[DFT-r2SCAN] rocksalt SnSe in #225, Ti atom occupying a Sn lattice site, on 1 of 16 sublattice sites: lattice constant a = 5.988 Å, avg. dopant–NN distance (6 neighbors) = 2.792 Å, relative change in volume per atom = -1.713 %
[HISS+SOC] Nb₈Pd, (001) slab, approximately 14 Å thick, {110} in cubic notation: density of states within about 0.2 eV of the Fermi energy = 0.821 states/eV per atom
[DFT-PBEsol] Rh2AgSn4 in R-3m, (10-11) surface, 10.9 Å film: density of states within about 0.2 eV of the Fermi energy = 0.632 states/eV per atom
[mBEEF] Mg2VO4 in Fd-3m, Si substituting for Mg, 1 in 8: density of states within about 0.4 eV of the Fermi energy = 0.289 states/eV per atom, spin polarisation near the Fermi level = 100 %, total magnetization of the cell = 5.999 μ_B, maximum site-projected spin moment = 1.720 μ_B
[DFT-PBEsol] Ag₂GaAl₄ in #166: bulk modulus = 91 GPa
[DFT-r2SCAN] TiTaSn₄ in #140: lattice constant a = 6.922 Å, cell parameter along the c axis = 11.30 Å
[SevenNet-0 (machine-learned potential)] FeRuCo₈Cu₆ in #69: Hill shear modulus = 42.52 GPa, Hill-averaged Young's modulus = 118.2 GPa, highest Gamma-point phonon wavenumber of the calculated cell = 255.2 cm^-1, energy relative to the composition-weighted average of RuCo₄Cu₃ and FeCo₄Cu₃ in their Pmmm forms = 2.084 meV/atom, Poisson's ratio (Voigt–Reuss–Hill average) = 0.390, v_L (polycrystal) = 5.112 km s⁻¹
[DFT-PBEsol] Ca2LaCu in P4mm, neutral Cu-on-La antisite, 32-atom cell: density of states within about 0.4 eV of the Fermi energy = 1.074 states/eV per atom
[HSEsol] LaRh₆Si₃Sb in #187, Pb atom occupying a Si lattice site, on 1 of 9 sublattice sites: density of states within about 0.4 eV of the Fermi energy = 0.289 states/eV per atom
[GAM] ScCuB in #63, (100)-oriented surface, film thickness 5.1 Å: work function φ = 3.93 eV
[DFT-PBEsol] Ta₃WCo₈ in #156, Nb atom occupying a Ta lattice site (next to 12 Co, 1 Ta and 3 W), on 1 of 9 sublattice sites: ΔE_sub = 0.19 eV
[PET-OMat-S (machine-learned potential)] CdSn₄Se₅ in #139: V/N = 27.1 Å^3/atom
[r2SCAN-L] Co3Al3Si4 in Im-3m: density of states within about 0.4 eV of the Fermi energy = 0.294 states/eV per atom
[sX-LDA] ZnAlPS, (112̄0) slab, ca. 13 Å thick, in the ordered crystal's own setting, outermost P sites occupied by As: calculated minimum direct band gap = 2.365 eV
[DFT-PBEsol] bixbyite In₂O₃, Mn atom occupying an In lattice site (site 1 of 2), on 1 of 16 sublattice sites: ΔE_sub = 0.50 eV
[DFT (LDA)] Mg₃CdZnS₃Se₂ in #8: effective mass of electrons = 0.17 m_0
[DFT-r2SCAN] Mn2Fe in C2/c, (001) surface, 5.9 Å film (remark: doubtful): average nearest-neighbor distance = 2.352 Å, distance between the top and bottom atomic planes of the slab = 3.811 Å, minimum interatomic distance = 2.345 Å
[DFT (LDA)] LaCO in #12, (010)-oriented surface, film thickness 5.9 Å (remark: doubtful: it includes the strain energy of another functional's geometry): γ_surf = 1.05 J/m^2
[DFT-r2SCAN] HfSiC₂ in #26: ΔE_f = -0.31 eV per atom
[HISS] ScHf₃Al₈ in #156: density of states within about 0.4 eV of the Fermi energy = 0.302 states/eV per atom
[vdW-DF3-opt2] Y5NiTe4 in I4/m: V/N = 27.5 Å^3/atom
[DFT-HSE06] BaZnAl3, (100) film, about 13 Å thick, with Cd for the outermost Zn: calculated electronic band gap = 0.00 eV
[DFT-r2SCAN] TaNb₂W₆Al₃ in #71 (remark: doubtful: the cell and its end members may not have kept one structure): energy relative to the composition-weighted average of TaW₂Al and NbW₂Al in their Fm3̄m forms = -1.055 meV/atom
[DFT-r2SCAN] Fe6Co5Ni in P-3m1, (10-10) surface, 10.3 Å film (remark: doubtful: the result may have an error that comes from the set-up or the analysis): maximum site-projected spin moment = 3.274 μ_B
[HISS] Ge₄C in #166, Al atom occupying a Ge lattice site (site 3 of 4), on 1 of 24 sublattice sites: density of states within about 0.4 eV of the Fermi energy = 0.073 states/eV per atom
[DFT-HSE06] Cs₂NaTiBr₆ in #225, (110)-oriented surface, film thickness 11.5 Å: electron affinity (EA) = 3.82 eV
[DFT-r2SCAN] Bi2FeAlO6 in R-3, neutral Bi vacancy, 40-atom cell, from the pure elements (remark: not the ground state; doubtful): E_form = 4.63 eV
[DFT-r2SCAN] Y₄SiGeS₂ in #119: lattice constant a = 5.714 Å, cell parameter along the c axis = 11.46 Å, theoretical density = 4.620 g/cm^3, average nearest-neighbor distance = 2.857 Å, minimum interatomic distance = 2.857 Å
[DFT-HSE06] scheelite-type CaMoO₄: V/N = 13.2 Å^3/atom; vs experiment: volume = 12.98 Å³/atom (diffraction)
[DFT-HSE06] Ba2CdAsBi in Cmc21: V/N = 36.3 Å^3/atom
[HISS] TlCrVI₆ in #149, (112̄0)-oriented surface, film thickness 3.5 Å: maximum site-projected spin moment = 3.763 μ_B
[OFR2] TaSnSe₂ in #194, Hf atom occupying a Ta lattice site, on 1 of 8 sublattice sites: density of states within about 0.4 eV of the Fermi energy = 0.445 states/eV per atom